{"formula": "orthorhombic Au2AgSn", "sg": "#38", "case": "+1.5% uniaxial strain along [001]", "xc": "DFT (PBEsol)", "lattice constant a [Å]": 4.730, "lattice constant b [Å]": 5.891, "lattice constant c [Å]": 10.58, "density [g/cm³]": 13.98, "mean distance to the nearest neighbour [Å]": 2.899, "shortest distance from Au to its first shell of neighbours [Å]": 2.885}
{"formula": "monoclinic GaAl2P3", "sg": "#9", "case": "+3.6% biaxial strain in the (010) plane", "xc": "GLLB-SC", "hole mass (harmonic mean over directions) [m_e]": 0.336}
{"formula": "In2SeS", "sg": "P-6m2", "xc": "PBE+D3(BJ)", "mean electron mass [m_e]": 0.10}
{"formula": "orthorhombic In2Al2PAs3", "sg": "#25", "xc": "DFT (PBEsol)", "volume [Å³/atom]": 24.7}
{"formula": "GaAs", "sg": "P63mc", "case": "on the lattice of InAs", "xc": "SevenNet-l3i5+D3(BJ) (machine-learned potential)", "shear modulus (Hill average) [GPa]": 25.22, "Young's modulus (Hill average) [GPa]": 52.64, "elastic constant C11 [GPa]": 53.28, "elastic constant C12 [GPa]": 2.05, "elastic constant C13 [GPa]": 1.81, "elastic constant C33 [GPa]": 55.20, "measured": "unstrained GaAs (F-43m): Young's modulus = 117 GPa; unstrained GaAs (phase not stated): shear modulus = 46.6 GPa (isotropic average)"}
{"formula": "cubic Ni2Si", "sg": "#225", "xc": "DFT (PBE)", "lowest optical phonon at the zone centre (negative if imaginary) [cm⁻¹]": 238.4}
{"formula": "trigonal La2YTiO6", "sg": "#156", "xc": "SevenNet-l3i5 (machine-learned potential)", "remark": "without LO-TO splitting", "top optical phonon [cm-1]": 513}
{"formula": "tetragonal CaMnSO2", "sg": "#123", "case": "at 4 GPa", "xc": "MACE-MPA-0 (machine-learned potential)", "volume [Å³/atom]": 14.1}
{"formula": "ScTi3N4", "sg": "Pm-3m", "xc": "PET-OMat-S (machine-learned potential)", "volume [Å³/atom]": 10.0}
{"formula": "rhombohedral GeBiSbTe4", "sg": "#160", "case": "-2% biaxial strain in the (0001) plane", "xc": "rev-vdW-DF2", "volume [Å³/atom]": 31.3}
{"formula": "NbMoN2", "sg": "P-6m2", "xc": "MACE-MPA-0 (machine-learned potential)", "bulk modulus [GPa]": 339}
{"formula": "hexagonal RbAlSiO4", "sg": "#173", "case": "+3% uniaxial strain along [11-20]", "xc": "DFT (PBE)", "volume [Å³/atom]": 16.0}
{"formula": "orthorhombic TiNbO4", "sg": "#65", "case": "-1.5% uniaxial strain along [100]", "xc": "DFT (PBEsol)", "longest distance from Nb to its first shell of neighbours [Å]": 2.033, "mean transverse strain [%]": 0.264}
{"formula": "orthorhombic HfTiNi2Sn2", "sg": "#31", "case": "+1.5% biaxial strain in the (100) plane", "xc": "PET-MAD-S 1.6 (machine-learned potential)", "volume [Å³/atom]": 18.3}
{"formula": "trigonal CuCo2AuSn2", "sg": "#164", "xc": "DFT (PBE)", "theoretical band gap [eV]": 0.00}
{"formula": "La2Ti2O7", "sg": "Cmc21", "xc": "DFT (PBEsol)", "volume [Å³/atom]": 12.5, "measured": "La2Ti2O7 (P21): volume = 12.65 Å³/atom (diffraction)"}